| compound | space group | system | measured | functional | remark | result |
|---|---|---|---|---|---|---|
| AlB2-type chromium diboride | - | tin atom occupying a chromium lattice site, 12.5% Sn-doped | - | HSE12s | - | density of states within about 0.4 eV of the Fermi level 0.205 states/eV per atom; spin polarisation near the Fermi level 19.90 %; net spin moment of the cell 17.94 μB; largest spin moment on one atom 2.947 μB |
| Rb2AgNbS4 | Fddd | (010) surface, 16.9 Å film | - | r2SCAN | - | ionization energy 5.0 eV |
| Cr8Rh intermetallic | I4/mmm, tetragonal | - | - | r2SCAN | - | volume 12 Å³/atom |
| Y8Ge3PS4 | R-3m | neutral S-on-Ge antisite, 32-atom cell, from the pure elements | - | r2SCAN | - | formation energy -2.7 eV |
| La6SbBi5(010) surface | C2/m, monoclinic | 20.8 Å thick film | - | PBEsol | - | surface energy 1.0 J/m2 |
| Mg3V2O8 | Cmce | Ca substituting for Mg (site 2 of 2), 1 in 6 | - | LDA | doubtful: it includes the strain energy of another functional's geometry | substitution energy -0.8 eV |
| CoIrGeSi3 | Cm, monoclinic | - | - | r2SCAN | - | density of states within about 0.4 eV of the Fermi level 0.322 states/eV per atom |
| iridium platinum sulfide IrPt2S6 | C2/m, monoclinic | isolated sheet, 1 ML | - | r2SCAN+D3(BJ) | - | density of states within about 0.2 eV of the Fermi level 0.649 states/eV per atom |
| Sc4C2SbTe | P-6m2, hexagonal | neutral vacant tellurium site, 32 atoms per supercell, pure elements as reference | - | MACE-MPA-0 (machine-learned potential) | - | formation energy 1.8 eV |
| Zn2Ge2SbP3 | C2 | - | - | r2SCAN | doubtful | mean electron effective mass 0.12 m_e |
| ScHf2Zn9 | C2/m | Cd substituting for Zn (site 2 of 3), 1 in 27 | - | r2SCAN | - | lattice constant a 8.997 Å; lattice constant b 5.192 Å; lattice constant c 8.766 Å; mean distance from the doped site to its 6 nearest neighbours 2.661 Å; change in volume per atom 1.317 % |
| cobalt iodide CoI3 | C2/m, monoclinic | isolated sheet, 2 layers thick | - | rVV10 | - | electron affinity 4.8 eV |
| ordered In0.4Ga0.4Al0.2N(100) surface | C2, monoclinic | 3.7 Å thick film | - | PBEsol | - | electron affinity 3.9 eV |
| ThCr2Si2-type BaRu2As2 | I4/mmm | (101) surface, 7.8 Å film | bulk BaRu2As2 (I4/mmm): band gap = 0 eV (metallic, no gap) | PBEsol | - | calculated band gap 0.0 eV |
| NaLiBeGeSe4 | I-4, tetragonal | - | - | r2SCAN | - | volume 23 Å³/atom |
| lanthanum nickel germanide LaNi4Ge2 | I4/mcm, tetragonal | (101) face, 10.5 Å thick film | - | PBEsol | - | work function 3.8 eV |
| Y6N5F | C2/m, monoclinic | - | - | r2SCAN | - | density of states within about 0.4 eV of the Fermi level 0.204 states/eV per atom |
| palladium niobium telluride PdNb2Te6 | C2/m, monoclinic | isolated sheet, 1 ML | - | optB88-vdW | - | work function 4.9 eV |
| Ni5Cu4 intermetallic | I4/mmm, tetragonal | - | - | EAM (force field) | - | shear modulus (Hill average) 76.43 GPa; Young's modulus (Hill average) 195.5 GPa; elastic constant C11 271.4 GPa; elastic constant C12 53.23 GPa; elastic constant C13 118.2 GPa; elastic constant C33 206.6 GPa |
| RuRhGa2 intermetallic | P4/mmm, tetragonal | - | - | r2SCAN | - | density of states within about 0.4 eV of the Fermi level 0.385 states/eV per atom |
| Mn4RhCo3 intermetallic | I4/mmm, tetragonal | (100) face, 10.1 Å thick film | - | BEEF-vdW | - | density of states within about 0.2 eV of the Fermi level 1.009 states/eV per atom; spin polarisation near the Fermi level 33.18 %; largest spin moment on one atom 3.482 μB |
| SrMg4 intermetallic | I4/m, tetragonal | - | - | HSE06 | doubtful: it includes the strain energy of another functional's geometry | formation energy 0.0 eV/atom |
| tantalum tungsten silicide Ta2W3Si10 | C2/m, monoclinic | (100) face, 12.5 Å thick film | - | WC | - | density of states within about 0.2 eV of the Fermi level 0.388 states/eV per atom |
| RhAu7 intermetallic | Fm-3m, cubic | gallium atom occupying a gold lattice site (next to 12 Au), 1 out of 28 | - | r2SCAN | - | substitution energy -0.4 eV |
| FrLiZnPo2 | I-4m2, tetragonal | antimony atom occupying a polonium lattice site, 1 out of 10 | - | PBEsol | doubtful | calculated widest gap near the Fermi level 0.257 eV |
| β-iron monoboride | Pnma, orthorhombic | - | saturation moment per atom = 0.56 μB (FeB type, bulk magnetic measurements) | BLYP | - | net magnetic moment 0.6 μB/atom |
| Ti2AlN MAX phase(10-10) surface | - | 5.1 Å thick film | - | r2SCAN | - | surface energy 2.5 J/m2 |
| Li7TaO6 | R3 | Zn substituting for Li (site 2 of 3), 1 in 14 | - | PET-OMat-S+D3(BJ) (machine-learned potential) | - | substitution energy 3.8 eV |
| In3PAsSb | Pmm2, orthorhombic | - | - | r2SCAN | - | lattice constant a 4.381 Å; lattice constant b 4.382 Å; lattice constant c 18.53 Å |
| PtNi2 | C2/m | (100) surface, 3.9 Å film | - | r2SCAN | - | density of states within about 0.2 eV of the Fermi level 0.826 states/eV per atom; spin polarisation near the Fermi level -55.95 %; largest spin moment on one atom 1.151 μB |
| silver indium aluminum selenide Ag3InAl2Se6 | I-4, tetragonal | - | - | PET-MAD-S 1.6+D3(BJ) (machine-learned potential) | - | shear modulus (Hill average) 15.39 GPa; Young's modulus (Hill average) 42.24 GPa; elastic constant C11 70.37 GPa; elastic constant C12 49.75 GPa; elastic constant C13 48.46 GPa; elastic constant C33 63.32 GPa |
| Sr4Sb2N | - | (100)-oriented film, film thickness ~10 Å, plane indexed on the ordered lattice, As replacing the outermost Sb atoms | - | HSE06 | - | density of states within about 0.2 eV of the Fermi level 0.887 states/eV per atom |